Computed values

When a sheet of SnGeS2Se2 (-1% uniaxial strain along a shortest lattice vector) is calculated with DFT-r2SCAN, the electron affinity is 5.53 eV.
When ZrWMo₂N₄ (P3̄m1) is calculated with DFT-PBE, the lattice constant a is 2.905 Å, the lattice constant c is 11.61 Å, the density is 10.23 g/cm³, the mean distance to the nearest neighbour is 2.187 Å, the shortest distance from N to its first shell of neighbours is 2.161 Å and the longest distance from N to its first shell of neighbours is 2.308 Å.
When B20 NiSi (+3% uniaxial strain along [110]) is calculated with PET-OMat-S (machine-learned potential), the energy relative to the unstrained cell is 3.152 meV/atom and the uniaxial stress, positive in tension is 2.741 GPa.
When Rb₆TlAlO₆ (Cm) is calculated with DFT (LDA), the volume is 19.5 Å³/atom.
We ran r2SCAN+rVV10+SOC on PbSb₂O₆ (P3̄1m) (+2.4% biaxial strain in the (10-10) plane, other dimensions held) and found that its computed band gap is 2.39 eV. Experiment gives unstrained PbSb2O6 (P-31m) a band gap of 3.54 eV (powder, UV-vis diffuse reflectance).
When ordered Ge₀.₆₂₅Si₀.₃₇₅ (P3m1) is calculated with HSE03, the computed smallest direct gap is 0.809 eV.
We ran DFT-PBE on C11b TaNi₂ and found that its density of states within about 0.2 eV of the Fermi level is 0.434 states/eV per atom and its mean Fermi velocity is 4.207 10⁵ m/s.
We ran DFT-PBEsol on Ti₃Sn (Pm3̄m) and found that its lowest optical phonon at the zone centre (negative if imaginary) is 162.6 cm⁻¹.
When ordered SnS₀.₅Se₁.₅ (P3m1) (on the lattice of W2SSe3) is calculated with PBE+D3(BJ), the mean distance to the nearest neighbour is 2.695 Å and the mean distance from the Sn site to its 6 nearest neighbours is 2.784 Å.
We ran DFT-r2SCAN on CrRh₃ (Pm3̄m) and found that its net moment is 0.48 μB/atom.
When RbMgBi (P4/nmm) is calculated with DFT-PBEsol, the hole mass (harmonic mean over directions) is 0.397 m_e, the shear modulus (Hill average) is 12.66 GPa, the Young's modulus (Hill average) is 31.33 GPa, the elastic constant C11 is 47.04 GPa and the elastic constant C12 is 7.31 GPa.
When willemite-II Si₃N₄ (I4̄3d) (at 20 GPa) is calculated with DFT-HSE06, the computed smallest direct gap is 5.897 eV. Experimentally, Si3N4 (c (cubic), Fd-3m) at ambient pressure has a band gap of 4.8 eV.
When K₂MnNiF₈ (P2₁/c) is calculated with PBE+U, the lattice constant a is 6.128 Å, the lattice constant b is 7.651 Å, the lattice constant c is 7.675 Å and the β of the conventional cell is 94.60 °.
We ran DFT-PBE on Ga₂PN (P4̄m2) and found that its volume is 16.0 Å³/atom.
We ran PET-OMAD-S (machine-learned potential) on HfSi2N4 (Cc) (-2.4% uniaxial strain along [100]) and found that its energy relative to the unstrained cell is 5.223 meV/atom and its uniaxial stress, positive in tension is -6.654 GPa.
When YTaCu₂Si₄ (P4mm) (+0.8% biaxial strain in the (110) plane) is calculated with DFT-PBE, the density of states within about 0.2 eV of the Fermi level is 0.278 states/eV per atom, the energy relative to the unstrained cell is 1.582 meV/atom and the mean in-plane stress, positive in tension is 1.978 GPa.
We ran PET-OMat-S (machine-learned potential) on GaAlSbBi (P3m1) (+1.5% biaxial strain in the (0001) plane, other dimensions held) (remark: without LO-TO splitting) and found that its top optical phonon is 284 cm-1.
We ran DFT-r2SCAN on Li₄MnCo₃O₈ (P2/m) (remark: doubtful: the run may have ended in a false, metastable or unconverged electronic or spin state) and found that its computed band gap is 0.00 eV.
We ran DFT-PBE on Nb2WMo (Cmm2) (+1.6% uniaxial strain along [100], other dimensions held) and found that its mean distance to the nearest neighbour is 2.764 Å, its shortest distance from Mo to its first shell of neighbours is 2.719 Å and its longest distance from Mo to its first shell of neighbours is 3.278 Å.
When ordered W₀.₂₅Mo₀.₇₅Te₂ (Imm2) (+3.6% uniaxial strain along [001], other dimensions held) is calculated with rev-vdW-DF2 (remark: doubtful), the energy relative to the unstrained cell is 11.78 meV/atom.
We ran SCAN on Ca₂ZrTiO₆ (P4mm) (remark: doubtful: it includes the strain energy of another functional's geometry) and found that its energy of formation is -3.50 eV/atom.
We ran GW (G0W0@PBE) on zinc-blende GaP (F4̄3m) and found that its computed smallest direct gap is 2.453 eV. In the lab, it shows a smallest direct gap of 2.88 eV (0 K, optical absorption).
When a two-dimensional crystal of Pt₃GeSe₄ is calculated with DFT-PBEsol (remark: doubtful: it includes the strain energy of another functional's geometry), the energy of formation is 0.13 eV/atom.
When Pb₂ZrTiO₆ (Pmm2) (-0.75% biaxial strain in the (100) plane) is calculated with DFT (LDA) (remark: doubtful), the hole mass (harmonic mean over directions) is 0.536 m_e.